DFT results

Compound; Symmetry; System; Method; Theoretical minimum direct band gap [eV]; expt.
Ge4S3Se5; C2; (100) surface, 15.3 Å film; HSE06@PBE; 2.266; -
alpha-PbF2(0 0 1) slab; No. 62; 11.7 Å film; HSE06@PBE; 5.878; bulk PbF2 (cubic, Fm-3m): band gap 5.0 eV
rutile-type SiO2; -; -; HSE06@PBE; 7.308; optical gap 8.75 eV (single crystal, 290 K, optical absorption threshold)
MoWSe4; No. 59; two-dimensional (2D) nanosheet, 2 layers; HSE06@PBE; 1.818; bulk MoWSe4 (alloy, P63/mmc): smallest direct gap 1.6 eV (80 K, reflectance)
WSSe; No. 164; two-dimensional (2D) nanosheet, 2 layers; DFT-PBE; 1.791; WSSe (alloy, P63/mmc): optical gap 1.77 eV (1 layer, micro-photoluminescence peak)
B1 MgSe(0 0 1) slab; -; 13.6 Å film; DFT-PBE; 2.169; bulk MgSe (zinc blende, F-43m): band gap 4.05 eV (300 K)
SnAg2BaS4(0 0 1) slab; No. 23; 4.2 Å film; HSE06@PBE; 3.054; -
2H-SnS2; -; two-dimensional (2D) nanosheet, 4 layers; LDA+SOC; 1.556; bulk SnS2 (P-3m1): smallest direct gap 2.88 eV (optical measurement)
NbYO4(0 0 1) slab; No. 13; 5.3 Å film; DFT (LDA); 4.079; bulk NbYO4 (C2/c): optical gap 4.3 eV (luminescence excitation spectrum)
rock salt MgO(0 0 1) slab; -; 12.6 Å film; DFT-HSE06; 5.001; bulk MgO (Fm-3m): band gap 7.8 eV
GaAlN2; R3m; -; HSEsol; 3.949; -
WSeTe; No. 164; two-dimensional (2D) nanosheet, 2 layers; LDA (VWN); 1.393; -
SnGe2STe2(0 1 0) slab; No. 8; 8.4 Å film; WC; 0.968; -
wurtzite HgTe(10-10) slab; -; 4.0 Å film; DFT-HSE06; 1.626; bulk HgTe (F-43m): band gap 0 eV (a semimetal, at an unstated temperature)
TlInS2-II; R-3m; -; DFT-PBE; 1.133; TlInS2 (monoclinic layered, C2/c): smallest direct gap 2.28 eV (300 K, optical measurements)
SnGeSi4(0 1 0) slab; No. 44; 6.0 Å film, hydrogen-capped; WC; 0.923; -
t-HfO2(1 0 1) slab; -; 11.7 Å film; rSCAN; 4.935; bulk HfO2 (phase not stated): smallest direct gap 5.9 eV
Ta2O5(0 1 0) slab; No. 59; 19.5 Å film; DFT-PBE; 1.911; bulk Ta2O5 (Amm2): band gap 4.0 eV (powder, diffuse reflectance)
GaInS2; No. 186; -; HSE06@PBE; 1.783; -
MoWS2Te2; No. 8; -; HSE06@PBE; 1.501; -
Sn2SSe; Pmc21; sheet, 3 layers; GLLB-SC; 1.697; -
Nb2SeS3Br4; No. 8; -; HSE06@PBE; 2.049; -
In2Ga3As5; Imm2; (100) surface, 6.3 Å film; DFT-PBE; 0.618; Ga0.6In0.4As (alloy, F-43m): band gap 0.9 eV (polycrystal, direct, n-type, extrapolated to 0 K, optical absorption)
Zn2GeP2Cl2; No. 5; two-dimensional (2D) nanosheet, 1 layer; HSE06@PBE; 1.877; -